rMS-RPBEl run on GaScIn2N4 in Cmmm finished: volume = 12 Å³/atom
r²SCAN+SOC run on lithium silver lead iodide (LiAgPb₂I₆) in No. 146, pressurized to 6 GPa finished: volume = 32 Å³/atom
DFT (r2SCAN) run on MgPb4S5 in Immm finished: volume = 25 Å³/atom
AM05 run on cadmium zinc telluride (Cd₄ZnTe₅) in No. 119 finished: volume = 34 Å³/atom
MS2 run on L12 TiIr₃ in No. 221, (111) in-plane biaxial strain of -1% finished: volume = 14 Å³/atom; vs expt.: unstrained TiIr3 (Pm-3m): volume 14.36 Å³/atom (diffraction)
TPSSh run on Cu2ZnGeTe2Se2 in P1 finished: volume = 24 Å³/atom
DFT (PBEsol) run on Ca₂Os₂Ge₂C in No. 12 finished: volume = 18 Å³/atom
DFT (LDA) run on Au₂Al intermetallic in No. 36 (remark: doubtful: it relaxed to a cell whose proportions differ from the given one's by over 8%) finished: volume = 16 Å³/atom